Simulation summary

formula, space group, case, theory, result, measured
diindium trisulfide, R-3m, -1.5% biaxial strain in the (0001) plane, PBE+D3(BJ), lowest zone-center optical phonon frequency (negative if imaginary) -69.61 cm⁻¹, -
ordered Ba0.5Sr0.5Cd5, P6/mmm, -, PET-OMAD-S (machine-learned potential), bulk modulus K 47 GPa, -
BeHgZn2Te4, Pm, +1.5% biaxial strain in the (001) plane, PBEsol, atomic volume 28.4 A^3/atom, -
PtCuAl, P3m1, -, PBE, formation enthalpy -0.35 eV atom⁻¹, -
GeZrO4, P-4m2, -, PBE, atomic volume 11.0 A^3/atom, GeZrO4 (I41/a): volume = 10.41 Å³/atom (diffraction)
SmLaSb2Te2, P4mm, -, PBEsol, atomic volume 29.2 A^3/atom, -
Co2PdPtCu4, P4mm, -, revTPSS, atomic volume 12.1 A^3/atom, -
Bi3SbSeTe5, Cm, "+2% biaxial strain in the (100) plane, other dimensions held", PBE+D3, E(ε) − E(0) 7.710 meV/atom; mean in-plane stress σ∥ (positive = tensile) 1.759 GPa, -